According to PBE+U, Sr2FeB6O12 (P-1) has a magnetic moment of 0.19 μB per atom.
According to PBEsol, Mo4Re (C2/m) (+1% (001) biaxial strain) has a longest distance from Mo to its first shell of neighbours of 2.748 Å and a strain normal to the (001) plane of -0.995 %.
According to PBE, NbTaP2 (P-6m2) has a volume of 16.0 Å³ per atom.
At the r²SCAN level, β-sodium disulfide shows a volume of 21.8 Å³ per atom. Experiment gives NaS (R-3m) a volume of 26.23 Å³/atom (diffraction).
According to CHGNet 0.3.0 (machine-learned potential), CrCo2Ge Heusler alloy (under 8 GPa) has a volume of 11.4 Å³ per atom.
According to PBE+U, Y2CoCrO6 (P21/c) has a lattice constant a of 7.529 Å, a lattice constant b of 5.242 Å, a lattice constant c of 5.553 Å and a β of the conventional cell of 90.80 °.
According to LDA, Si2GeO6 (C222) (-2% biaxial strain in the (001) plane) has an electron effective mass of 0.54 electron masses.
According to PBE, Co2GeSi (P21) (-0.5% uniaxial strain along [001]) has a longest distance from Co to its first shell of neighbours of 2.894 Å and a mean transverse strain of 0.139 %.
According to LDA, magnesium sulfide (P63mc) (-1.5% (11-20) biaxial strain) has a volume of 22.1 Å³ per atom. In the lab, unstrained MgS (Fm-3m) shows a volume of 17.61 Å³/atom (diffraction).
At the PBEsol level, In2SbAs (P-4m2) (P-4m2 site ordering, fraction of unlike pairs = 67%) shows a calculated band gap of 0.00 eV. In experiments on InAs0.50Sb0.50 (alloy, zinc blende, F-43m), the band gap is 0.11 eV (film, 5 K, magneto-infrared transmission).
At the PW91 level, ScVSi2 (Pmma) (at 5 GPa) shows a calculated band gap of 0.00 eV.
At the PBEsol level, Cd4Se3S (Pm-3m) (-1% biaxial strain in the (001) plane) (remark: doubtful) shows a density of states within about 0.2 eV of the Fermi level of 0.155 states/eV per atom.
According to MACE-MPA-0 (machine-learned potential), Ti2SiGe (Pmmm) (+1.6% uniaxial strain along [100]) has a volume of 15.5 Å³ per atom.
At the PBEsol level, Nb3VC2N2 (P3m1) shows a lattice constant a of 2.935 Å, a lattice constant c of 11.16 Å, a density of 7.614 g/cm³ and a mean distance to the nearest neighbour of 2.180 Å.
According to PBE, Ta3VC4 (C2/m) has a density of states within about 0.2 eV of the Fermi level of 0.427 states/eV per atom.
At the revPBE level, MgZn2S2Se (P3m1) (-1.5% (0001) biaxial strain) shows an energy relative to the unstrained cell of 3.895 meV/atom and a mean in-plane stress, positive in tension of -1.813 GPa.